Computed values

When Cu2Ni in I4/mmm, no. 139 is calculated with WC (remark: doubtful), the density of states within about 0.2 eV of the Fermi level is 0.682 states/eV per atom.
We ran DFT (LDA) on hexagonal copper(II) selenide and found that its density of states within about 0.4 eV of the Fermi level is 0.309 states/eV per atom.
When a sheet of WMoS4 is calculated with DFT (r2SCAN), the computed smallest direct gap is 1.825 eV.
When ordered Ga0.8Al0.2Sb0.2As0.8 in R3m, no. 160 is calculated with DFT (PBEsol), the formation energy is -0.3 eV/atom.
We ran DFT (PBEsol) on Fe2CoPd in P4/mmm (+3% shear strain between [100] and [001]) and found that its density of states within about 0.2 eV of the Fermi level is 0.972 states/eV per atom, its mean Fermi velocity is 3.538 10⁵ m/s, its spin polarisation near the Fermi level is -64.84 %, its largest spin moment on one atom is 2.707 μB, its energy relative to the unstrained cell is 4.236 meV/atom and its shear stress is 3.686 GPa.
When FePtNi3 in I4mm, no. 107 is calculated with PET-OMat-S (machine-learned potential), the lowest optical phonon at the zone centre (negative if imaginary) is 93.07 cm⁻¹.
When rock-salt tin telluride in Fm-3m, no. 225 (under biaxial strain of -1% in the (001) plane) is calculated with DFT (PBEsol), the energy relative to the unstrained cell is 2.835 meV/atom and the mean in-plane stress, positive in tension is -1.489 GPa.
When Ni3Cu3Al2 in P-4m2 (-0.5% biaxial strain in the (110) plane) is calculated with DFT (PBEsol), the strain normal to the (110) plane is 0.409 %.
In experiments on Mo4AlS8 (F-43m), the volume is 17.65 Å³/atom (diffraction). We ran DFT (PBEsol) on Mo4AlS8 in F-43m and found that its volume is 17 Å³/atom.
We ran PET-MAD-S 1.6 (machine-learned potential) on Mo2Ru2CP3 in P3m1, no. 156 (under biaxial strain of +0.75% in the (0001) plane) and found that its volume is 13 Å³/atom.
When InCr2Mn3O9 in P6_3cm, no. 185 is calculated with DFT (r2SCAN), the magnetic moment is 1.2 μB/atom.
When ZrTa2N3 in C2/m, no. 12 is calculated with PET-MAD-S 1.6 (machine-learned potential), the volume is 11 Å³/atom.
We ran PET-OMAD-S+D3(BJ) (machine-learned potential) on ordered Ge0.2Si0.8C in R3m, no. 160 and found that its elastic constant C44 is 143.4 GPa, its Poisson's ratio (Hill average) is 0.185, its Vickers hardness (empirical estimate) is 25.63 GPa, its longitudinal speed of sound in a polycrystal is 10.63 km/s, its transverse speed of sound in a polycrystal is 6.607 km/s and its elastic Debye temperature is 991.2 K.
Experiment gives unstrained Mn2AlB2 (Cmmm) a volume of 9.35 Å³/atom (diffraction). When manganese aluminum boride MAB phase (uniaxial strain ε = +1.2% along [100]) is calculated with DFT (PBE), the volume is 9 Å³/atom.
When m-hafnium oxide ((001)-plane biaxial strain: +2%, cell clamped out of plane) is calculated with DFT (PBE), the electron effective mass is 1.54 m_e.
When ordered Cd0.25Hg0.75S0.75Se0.25 in Amm2, no. 38 is calculated with PET-MAD-S 1.6 (machine-learned potential), the shear modulus (Hill average) is 13.00 GPa, the Young's modulus (Hill average) is 36.01 GPa, the Poisson's ratio (Hill average) is 0.386, the longitudinal speed of sound in a polycrystal is 3.183 km/s, the transverse speed of sound in a polycrystal is 1.374 km/s and the elastic Debye temperature is 154.4 K.
We ran DFT (PBEsol) on ordered EuS0.5Te0.5 in R-3m, no. 166 and found that its lattice constant a is 4.252 Å, its lattice constant c is 21.14 Å, its density is 6.976 g/cm³ and its mean distance to the nearest neighbour is 2.968 Å.
We ran PET-MAD-S 1.6 (machine-learned potential) on VZn2Al in P4/mmm, no. 123 (under biaxial strain of -1% in the (100) plane) and found that its energy relative to the unstrained cell is 1.829 meV/atom and its mean in-plane stress, positive in tension is -2.148 GPa.
When B2 TaMo (under biaxial strain of +1% in the (111) plane) is calculated with revPBE, the volume is 17 Å³/atom.
When Sn5SbAs6 in Cm (+1% biaxial strain in the (100) plane) is calculated with PET-OMAD-S (machine-learned potential), the volume is 25 Å³/atom.
When ordered In0.25Ga0.75As0.5Sb0.5 in Cmm2, no. 35 (under biaxial strain of +2% in the (001) plane) is calculated with B3LYP, the computed band gap is 0.7 eV.
We ran PBE+D3(BJ) on BiSbSeTe2 in Cm, no. 8 (remark: doubtful: the gap is so narrow that the bands may be crossed or inverted) and found that its computed band gap is 0.1 eV.
When a sheet of InGaS2 is calculated with PBE+D3(BJ) (remark: doubtful), the ionization potential is 6.3 eV.
Experiment gives unstrained SnS2 (P-3m1) a smallest direct gap of 2.88 eV (optical measurement). We ran vdW-DF-cx on berndtite (tin disulfide) in P-3m1, no. 164 (under biaxial strain of -1% in the (0001) plane) and found that its computed smallest direct gap is 1.555 eV.